Calculated properties

PET-MAD (a learned potential that was trained on r²SCAN), at its own relaxed structure and not DFT's gives orthorhombic InBr (indium monobromide) (Cmcm) a volume of 32 Å³/atom. When it is measured, the volume is 32.67 Å³/atom (diffraction). r²SCAN predicts that rutile MnF2 (P42/mnm) has an a-axis lattice constant of 4.867 Å and a unit-cell parameter c of 3.294 Å. When it is measured, a = 4.873, c = 3.31 Å (tetragonal, distorted rutile). BEEF-vdW gives vulcanite CuTe (Pmmn) a formation energy from the elements of -0.1 eV atom⁻¹. In the lab, CuTe (Pmmn) shows a formation enthalpy of -23.6 kJ/mol (powder, 298 K, emf). vdW-DF2 gives C15 Bi₂Cs a speed of sound for longitudinal waves of 2.20 km/s, a speed of sound (shear) of 1.05 km/s and a characteristic Debye temperature Θ of 99.6 K. Experiment gives Bi2Cs (Fd-3m) a Debye temperature of 123 K (single crystal, calorimetric, low-temperature specific heat). BLYP predicts that B20 RuGe (P213) has a computed energy gap of 0.0 eV. Experimentally, it has a band gap of 0.15 eV (B20 cubic, ceramic, electrical resistivity). vdW-DF3-opt2 predicts that monoclinic ZrS₃ (zirconium trisulphide) (P2₁/m) (remark: without LO-TO splitting) has a highest optical phonon frequency at Γ of 503 cm⁻¹. Measurements on it find a highest zone-centre phonon of 527 cm⁻¹ (monoclinic ZrS3 type, Raman spectroscopy). PBE0 predicts that C15 LuFe2 (Fd-3m) has an a-axis lattice constant of 7.448 Å. Experimentally, it has a = 7.217 Å (MgCu2 type). optB86b-vdW gives AsI3 (R-3) (remark: it relaxed far from the starting structure) a volume of 37 Å³/atom. Experimentally, it has a volume of 40.19 Å³/atom (diffraction).